Simulation summary

According to GGA-PBE, a sheet of Sb2Te3 has an EA of 4.34 eV. At the r²SCAN level, the (112̄0) face of yttrium orthoaluminate (space group R3̄c) (10.6 Å slab) shows an EA of 2.05 eV. At the r²SCAN level, the (112̄0) face of ordered Ga₀.₅Al₀.₅Sb (space group R3m) (13.2 Å slab) shows an EA of 3.99 eV. At the DFT-LDA level, an isolated sheet of BiSb₃SeTe₅ shows an EA of 4.53 eV. According to PBE+D3(BJ), the (11-20) surface of Sr2AgAuBi2 (space group P-6m2) (9.8 Å film) has an EA of 3.54 eV. According to vdW-DF2, the (112̄0) face of 2H-zinc sulphide (5.8 Å slab) has an EA of 4.08 eV. In the lab, ZnS (phase not stated) shows an electron affinity of 3.9 eV (300 K). According to r²SCAN, an isolated sheet of Hf₃SeS₅ has an EA of 5.73 eV. According to r²SCAN, the (001) face of rock-salt cesium iodide (11.5 Å slab) has an EA of 1.06 eV. Experiment gives CsI (Pm-3m) an electron affinity of 0.1 eV. According to LAK, the (101̄0) face of wurtzite magnesium telluride (11.9 Å slab) has an EA of 2.88 eV. At the GGA-PBEsol level, the (101) surface of Hf2N2O (space group I4/mmm) (3.7 Å film) shows an EA of 2.32 eV. According to HSE06@PBE, the (112̄0) face of ordered Cd₀.₅Zn₀.₅Se (space group R3m) (8.3 Å slab) has an EA of 3.84 eV. At the GGA-PBE level, an isolated sheet of Al₂In₂Se₃Te₃ (remark: doubtful) shows an EA of 5.10 eV. According to r2SCAN+D3(BJ), the (100) surface of Cd3SeS2 (space group Imm2) (6.3 Å film) has an EA of 3.97 eV. At the LAK level, an isolated sheet of Sn₄TiS₁₀ (space group C2/m) (1L) shows an EA of 5.71 eV. According to RPBE, the (0001) face of α-quartz silicon dioxide (space group P3₁21) (7.3 Å slab) has an EA of 4.67 eV. Measurements on SiO2 (amorphous) find an electron affinity of 0.9 eV (300 K, approximate). At the PBEsol+D3(BJ) level, the (11-20) surface of GaAl2As2P (space group P3m1) (4.0 Å film) shows an EA of 3.75 eV. At the GGA-PBE level, the (010) face of AlGa₂NAs₂ (space group Imm2) (7.7 Å slab) shows an EA of 4.25 eV. According to GGA-PBEsol, the (010) face of VTaO₅ (space group P2₁/m) (9.3 Å slab) has an EA of 5.30 eV. According to PW91, the (101̄0) face of hexagonal H₄NF (3.8 Å slab) has an EA of 1.18 eV. According to SCAN, the (010) surface of AlH3 (space group Pnnm) (7.3 Å film) (remark: doubtful: the cells may differ in a second way, such as a distortion that only some of them made, so their differences needn't come from the stated change) has an EA of 4.21 eV. According to GGA-PBEsol, the (110) face of chalcopyrite magnesium germanium phosphide (6.1 Å slab) has an EA of 4.76 eV. According to GGA-PBEsol, the (101̄0) face of wurtzite zinc(II) selenide (14.0 Å slab) has an EA of 4.25 eV. Experimentally, ZnSe (cubic, F-43m) has an electron affinity of 4.09 eV. According to DFT-LDA, the (110) face of zinc-blende tantalum monocarbide (6.7 Å slab) has an EA of 4.43 eV. At the RPBE level, the (010) face of BAlN₂ (space group Pmn2₁) (15.1 Å slab) shows an EA of 4.49 eV. According to PBEsol+U, the (110) face of rutile titania (13.0 Å slab) has an EA of 4.98 eV. When TiO2 (rutile, P42/mnm) is measured, the electron affinity is 4 eV. At the PBE+D3(BJ) level, the (112̄0) face of CuPt-ordered Ga₀.₅Al₀.₅As (space group R3m) (6.1 Å slab) shows an EA of 4.74 eV. At the r2SCAN+D4 level, an isolated sheet of magnesium indium selenide (space group R3̄m) (1L) shows an EA of 4.33 eV. At the GGA-PBE level, the (001) surface of PtS2 (space group Pa-3) (8.7 Å film) (remark: doubtful: the cells may differ in a second way, such as a distortion that only some of them made, so their differences needn't come from the stated change) shows an EA of 4.98 eV. At the GGA-PBEsol level, the (010) surface of Cu2InAlO4 (space group C2/m) (4.6 Å film) shows an EA of 4.27 eV. According to DFT-LDA, an isolated sheet of α-tin monoselenide (space group Pnma) (2-layer stack) has an EA of 3.84 eV. As measured, SnSe (orthorhombic (GeS-type, Pnma)) has an electron affinity of 4.03 eV ((100) face, photoemission plus optical absorption). At the r2SCAN+D3(BJ) level, the (110) face of ordered Cs₀.₅K₀.₅F (space group P4/mmm) (5.7 Å slab) shows an EA of 0.35 eV. At the r²SCAN level, the (110) face of alpha-tin (11.8 Å thick hydrogen-passivated film) shows an EA of 4.05 eV.